DFT results

| Crystal | Space group | System | experiment | Theory | Remark | Result |
|---|---|---|---|---|---|---|
| Mg₂SrAs₂ | I4/mmm, #139 | - | - | HSE06 | - | crystallographic density Dx 3.906 g/cm3; mean nearest-neighbour distance 2.824 Å; lattice parameter a 4.245 Å; length of lattice vector c 13.49 Å; average distance from the As site to its 4 nearest neighbors 2.658 Å |
| YCa₃ | Pm3̄m, #221 | - | - | HSE06 | - | frequency of the lowest Γ-point optical mode (negative values denote imaginary frequencies) 117.0 1/cm |
| AlBiF₆ | R3̄, #148 | - | - | SevenNet-l3i5 (machine-learned potential) | without LO-TO splitting | highest phonon wavenumber at q = 0 (without LO–TO splitting) 600 1/cm |
| Ga₂ZrLuLa | I4̄m2, #119 | pressurized to 8 GPa | - | r²SCAN-L | - | volume 22.6 Å³/atom |
| Mn₃B₄ | Immm, #71 | - | formation enthalpy = -236.4 kJ/mol (orthorhombic, 298 K) | r²SCAN-L | - | formation energy -0.40 eV/atom |
| Hf₂Ge | I4/mcm, #140 | biaxially strained by -1% in the (001) plane | - | PBEsol | - | volume 18.5 Å³/atom |
| Zn₅Hf | Cmmm, #65 | - | - | HSE12s | - | volume 16.2 Å³/atom |
| In5N2PAs2 | R3m | - | - | PBEsol | - | volume 22.1 Å³/atom |
| PdAuZrMg | F4̄3m, #216 | - | - | r2SCAN | - | formation energy -0.67 eV/atom |
| CuMn₂Ge | P4/mmm, #123 | - | - | PBEsol | - | volume 12.1 Å³/atom |
| ordered Rb₀.₇₅K₀.₂₅H | Cmmm, #65 | - | - | PBEsol | - | Voigt–Reuss–Hill shear modulus 9.46 GPa; VRH-averaged elastic modulus E 22.80 GPa; isotropic Poisson ratio (VRH) 0.205; polycrystalline P-wave velocity 3.204 km/s; isotropic aggregate VS 1.952 km/s; Debye temperature from elastic constants 219.4 K |
| Ni₅Co | Cmmm, #65 | - | - | EAM (force field) | without LO-TO splitting | highest phonon wavenumber at q = 0 (without LO–TO splitting) 319 1/cm |
| ScAuAg | I4mm | - | - | HSEsol | - | density of states within about 0.4 eV of the Fermi energy 0.280 states/eV per atom |
| AlZnMo₄C₂ | P6̄m2, #187 | - | - | HSE06 | - | volume 13.1 Å³/atom |
| Cd3PbSe4 | R3m | on the lattice of Cd3HgSe4 | - | TPSS | - | calculated lowest direct band-gap energy E_dir 1.431 eV |
| Ta3AlB8 | P6/mmm | on the lattice of Mg3AlB8 | - | LDA | - | calculated electronic band gap 0.00 eV |
| ScGeTe₃ | P3̄1m, #162 | with the lattice vectors of ScSiTe₃ | - | PET-OMat-S+D3(BJ) (machine-learned potential) | - | frequency of the lowest Γ-point optical mode (negative values denote imaginary frequencies) 49.24 1/cm |
| AlSe | Pnnm, #58 | - | - | r²SCAN+D4 | - | volume 26.2 Å³/atom |
| zinc-blende AlN | - | - | AlN (P63mc): thermal conductivity = 180 W/(m K) (substrate ceramic) | PBEsol | - | direction-averaged lattice contribution to the thermal conductivity at room temperature 283.4 W m-1 K-1; κl,avg (300 K, no isotope scattering) 283.9 W m-1 K-1 |
| ZnLaPO | P4/nmm, #129 | - | - | PBEsol | - | volume 17.5 Å³/atom |
| WTa₂GeSi₅ | C2, #5 | - | - | LDA | - | density of states within about 0.2 eV of the Fermi energy 0.245 states/eV per atom |
| HfVS4 | P2/m | - | - | rVV10 | - | density of states within about 0.2 eV of the Fermi energy 0.499 states/eV per atom; spin polarization ratio near the Fermi energy 92.29 %; Voigt–Reuss–Hill shear modulus 26.77 GPa; VRH-averaged elastic modulus E 66.29 GPa; maximum local spin moment 1.056 μB; isotropic Poisson ratio (VRH) 0.238 |
| half-Heusler IrNbGe | F4̄3m, #216 | - | IrNbGe (Pnma): volume = 15.52 Å³/atom (diffraction) | WC | - | volume 17.7 Å³/atom |
| Bi₂Ag₃K₃ | R3̄m, #166 | - | - | DD-r²SCANH+SOC | - | calculated electronic band gap 1.46 eV |